hexagonal Mg2MoB6 (P6/mmm)
functional: GGA-PBEsol
computed band gap Eg: 0.00 eV

tetragonal MgHg4S5 (I-4), uniaxial [110] strain of -1.5%
functional: HSE
computed band gap Eg: 1.12 eV

Mn2GaSi (Pmn21), spins alternating (100) planes
functional: GGA-PBEsol
computed band gap Eg: 0.00 eV

trigonal Ge2Si (P3m1)
functional: r²SCAN+rVV10
computed band gap Eg: 0.59 eV

triclinic KHg (P-1), (001)-plane biaxial strain: +3%, cell clamped out of plane
functional: GGA-PBE
computed band gap Eg: 0.00 eV
measured: unstrained KHg (P-1): band gap 0 eV (a metal, no gap)

rock-salt ZnO, (111)-plane biaxial strain: +2%
functional: GGA-PBE
computed band gap Eg: 0.56 eV
measured: unstrained ZnO (hexagonal, P63mc): band gap 3.3 eV

monoclinic Ge2SSe (P2_1/m), (001)-plane biaxial strain: +3.6%, cell clamped out of plane
functional: HSE06@PBE
computed band gap Eg: 1.71 eV
measured: unstrained Ge2SSe (alloy, Pnma): band gap 1.28 eV (optical absorption)

tetragonal PbSrZrSnO6 (P4/mmm)
functional: HSE06@PBE
computed band gap Eg: 3.63 eV

CdZn2Te3 (P3m1)
functional: GGA-PBEsol
computed band gap Eg: 0.90 eV

hexagonal ZrS (P6_3/mmc)
functional: GGA-PBE
computed band gap Eg: 0.00 eV
measured: ZrS (NaCl type, Fm-3m): band gap 0 eV (a metal, no gap)

monoclinic InCu7O4 (P2/m), uniaxial [001] strain of +3%
functional: GGA-PBE
computed band gap Eg: 0.20 eV

zinc-blende CdS (F-43m)
functional: GW (G₀W₀@PBE)
computed band gap Eg: 1.79 eV
measured: band gap 2.42 eV (sphalerite, 298 K)

cubic perovskite AlBiO3 (Pm-3m)
functional: AM05
computed band gap Eg: 1.53 eV

HfNBr, freestanding sheet, biaxially strained in plane by +1%
functional: PBE0@PBE
computed band gap Eg: 3.88 eV

α-CsCl, (110)-plane biaxial strain: -0.75%
functional: GW (G₀W₀@PBE)
computed band gap Eg: 7.50 eV
measured: unstrained CsCl (Pm-3m): band gap 8.3 eV

trigonal Sc2InGaO6 (P-3m1), (0001)-plane biaxial strain: +1%
functional: r²SCAN0
computed band gap Eg: 4.70 eV